DFT results

With r2SCAN+rVV10, we obtain for a (001) slab of TaNSe (P21/c) (thickness t = 11.2 Å) an electron affinity χ of 5.54 eV. With Tersoff (force field), we obtain for SiC (R3m) a mean atomic volume of 10.5 Å3/atom. Experiment gives SiC (P3m1) a volume of 10.35 Å³/atom (diffraction). With LDA, we obtain for the (11-20) surface of AlGaO3 (R3c) (7.3 Å film) an average nearest-neighbor distance of 1.834 Å, a geometric slab thickness excluding atomic radii of 6.764 Å and a shortest interatomic distance of 1.744 Å. Calculations on LiGaGe (F-43m) with PET-OMat-S (machine-learned potential) yield a v_L (polycrystal) of 4.408 km s⁻¹, a transverse acoustic velocity v_T in polycrystalline form of 2.599 km s⁻¹ and a Debye temperature Θ_D from the average sound velocity of 326.6 K.